r²SCAN predicts that NaPtPS4 (I4/mcm) (at 0.5 GPa) has a (V − V<sub>0</sub>)/V<sub>0</sub> of -2.459 %.
PET-MAD-S 1.6 (machine-learned potential) gives rhombohedral SnGe (R-3m) a mean atomic volume of 29.5 Å³/atom.
HSE predicts that KNa2PO4 (I-42m) has a formation energy from the elements of -2.32 eV atom⁻¹.
BLYP gives tetragonal BaY<sub>2</sub>O<sub>2</sub> (I4/mmm) a mean atomic volume of 29.4 Å³/atom.
r²SCAN gives TaMoRu2Au2 (Amm2, no. 38) (remark: doubtful: the cell and its end members may not have kept one structure) a TaRuAu–MoRuAu mixing energy (I4mm endmembers as reference) of 14.67 meV per atom.
HSEsol gives hexagonal TiB<sub>2</sub> a density of states N(E) averaged over approximately E<sub>F</sub> ± 0.4 eV of 0.116 states/eV per atom.
LDA predicts that monoclinic Ta<sub>10</sub>CoIr (C2/m) has a density of states N(E) averaged over approximately E<sub>F</sub> ± 0.4 eV of 0.782 states/eV per atom, a degree of spin polarisation around E<sub>F</sub> of 1.24 % and a maximum site-projected spin moment of 0.467 μB.
r²SCAN gives LuSbSe (I4/mmm) a formation energy from the elements of -1.34 eV atom⁻¹.
HISS gives tetragonal AgZnVO<sub>4</sub> (I-4) (remark: doubtful) a hole eff. mass (directional harmonic avg.) of 5.153 m₀.
PET-MAD-S 1.6 (machine-learned potential) predicts that orthorhombic ZrRhPdAu (Pmmm) has a modulus of rigidity (Hill average) of 73.81 GPa, a VRH Young's modulus of 193.1 GPa, a ν (Hill average) of 0.308, a v<sub>L</sub> (polycrystal) of 4.589 km s⁻¹, a transverse wave speed c<sub>T</sub> in a polycrystalline solid of 2.416 km s⁻¹ and a Θ<sub>D</sub> (elastic) of 317.0 K.
SG4 gives Ti3HfCN3 (I4mm) a formation energy from the elements of -1.64 eV atom⁻¹.
HSE predicts that orthorhombic Ga<sub>3</sub>P<sub>2</sub>Sb (Imm2) has a calculated E<sub>gap</sub> of 1.43 eV. When Ga3P2Sb (alloy, F-43m) is measured, the band gap is 1.7 eV (film, spectroscopic ellipsometry).
vdW-DF2 predicts that monoclinic Li<sub>4</sub>Zn<sub>4</sub>As<sub>3</sub>P (Cm) has a formation energy from the elements of -0.52 eV atom⁻¹.
GGA-PBEsol predicts that trigonal WTaNb<sub>2</sub>C<sub>2</sub> (P3m1) has a bulk elastic modulus of 265 GPa.
r²SCAN gives tetragonal Cd<sub>3</sub>SnSe<sub>4</sub> (I-42m) (fixed Cd<sub>3</sub>ZnSe<sub>4</sub> cell) (remark: without LO-TO splitting) an ω<sub>max</sub>(Γ) of 224 cm^-1.
GGA-PBEsol gives BaScCu2Ge2 (P-3m1) (on the lattice of BaYCu2Ge2) a ρ × λ parallel to the c axis of 31.58 10⁻¹⁶ Ω m².